First-principles data

When iron palladium antimonide (FePdSb₆) (C2/m) is calculated with DFT-r2SCAN, the average volume per atom is 25 Å³ per atom.

We ran DFT-r2SCAN on Sc₆GeSe₂S₃ (C2/m) and found that its average volume per atom is 19 Å³ per atom.

When NH₄NbO(C₂O₄)₂·4H₂O (P2₁/m) is calculated with r2SCAN+rVV10, the average volume per atom is 9 Å³ per atom. Experiment gives NH4NbO(C2O4)2·4H2O (P21/m) a volume of 9.36 Å³/atom (153 K, diffraction).

When cesium copper scandium bromide (Cs₂CuScBr₆) (Fm3̄m) is calculated with r2SCAN+rVV10, the average volume per atom is 30 Å³ per atom.

When BiICl2 (C2/m) is calculated with r2SCAN+rVV10, the average volume per atom is 35 Å³ per atom.

When Hf2Cu5Zn5 (Pmmm) is calculated with DFT-r2SCAN, the average volume per atom is 14 Å³ per atom.

When strontium calcium lanthanum sulfide (Sr₂CaLaS₄) (P2/m) is calculated with r2SCAN+rVV10, the average volume per atom is 25 Å³ per atom.

We ran r2SCAN+rVV10 on C16H14F2N2O2 (P-1) and found that its average volume per atom is 9 Å³ per atom.

We ran DFT-r2SCAN on TlVTeO₆ (P312) and found that its average volume per atom is 15 Å³ per atom.

When ordered K₁.₅Na₀.₅AuAs (Pm) is calculated with r2SCAN+rVV10, the average volume per atom is 27 Å³ per atom.

When terbium iridium germanide (Tb₄Ir₇Ge₆) (Im3̄m) is calculated with DFT-r2SCAN, the average volume per atom is 17 Å³ per atom.

When NbPd₁₂Al₃ intermetallic (P4/mmm) is calculated with DFT-r2SCAN, the average volume per atom is 15 Å³ per atom.

We ran DFT-r2SCAN on Ta₂V₃Mo₄ intermetallic (C2/m) and found that its average volume per atom is 15 Å³ per atom.

When C₁₈H₁₈Cu₃N₁₈Na₂O₆ (P1̄) is calculated with r2SCAN+rVV10, the average volume per atom is 11 Å³ per atom.

When KAgSeO₄ (P31c) is calculated with DFT-r2SCAN, the average volume per atom is 18 Å³ per atom.

We ran r2SCAN+rVV10 on Ba₄Pd intermetallic (C2/c) and found that its average volume per atom is 54 Å³ per atom.